DFT (r2SCAN) gives BaCa2N2 (P-3m1) a volume of 20.0 A^3/atom.
DFT (r2SCAN) predicts that K2Mn3S4 (Ibam) has a volume of 23.4 A^3/atom.
DFT-PBE predicts that VReB (Cmcm) has a volume of 11.0 A^3/atom.
r2SCAN+rVV10 predicts that RbTlTe (P21/m) has a volume of 39.9 A^3/atom.
DFT (r2SCAN) gives Cs2HgZnF6 (R-3m) a volume of 18.1 A^3/atom.
r2SCAN+rVV10 predicts that La4PI5 (Pmmn) has a volume of 37.0 A^3/atom.
r2SCAN+rVV10 gives Cs2PdAs2 (Cmcm) a volume of 33.1 A^3/atom.
Measurements on YTiGe (P4/nmm) find a volume of 20.85 Å³/atom (diffraction). DFT (r2SCAN) predicts that YTiGe (P4/nmm) (no spin) has a volume of 21.0 A^3/atom.
DFT-PBE predicts that LuPt2B (P6_222) has a volume of 16.1 A^3/atom.
DFT-PBE predicts that CsFe2O3(OH) (P21) has a volume of 18.5 A^3/atom.
DFT (r2SCAN) predicts that Ac2O2S (I4/mmm) has a volume of 21.8 A^3/atom.
As measured, ZrI3 (P63/mcm) has a volume of 37.78 Å³/atom (diffraction). r2SCAN+D4 gives ZrI3 (C2/c) a volume of 38.6 A^3/atom.
DFT-PBE predicts that Mn2WSi (Fm-3m) has a volume of 12.1 A^3/atom.
DFT-PBE gives Nb5C4S (R3m) a volume of 13.4 A^3/atom.
As measured, EuAuIn4 (Cmcm) has a volume of 24.70 Å³/atom (296 K, diffraction). DFT (r2SCAN) predicts that EuAuIn4 (Cmcm) has a volume of 24.9 A^3/atom.
DFT (r2SCAN) gives CaCuSnF (P4/nmm) a volume of 18.5 A^3/atom.
DFT-PBE predicts that CeRhIn (P-62m) has a volume of 22.2 A^3/atom.
r2SCAN+U predicts that Y4CuCo3O12 (P-1) has a volume of 10.5 A^3/atom.
As measured, BP (F-43m) has a volume of 11.68 Å³/atom (diffraction). DFT-PBE gives BP (P6_3/mmc) a volume of 19.9 A^3/atom.
DFT (r2SCAN) gives LiEuSb (P6_3/mmc) a volume of 26.4 A^3/atom.
Experimentally, Ca3(BO3)2 (R-3c) has a volume of 11.60 Å³/atom (diffraction). DFT (r2SCAN) gives takedaite (Ca3(BO3)2) a volume of 11.5 A^3/atom.
DFT (r2SCAN) gives Tl2LuYO4 (P3m1) a volume of 17.3 A^3/atom.
DFT (r2SCAN) predicts that SrMnSb2 (Pnma) has a volume of 28.6 A^3/atom.
r2SCAN+U predicts that CoRuBr6 (C2) has a volume of 28.8 A^3/atom.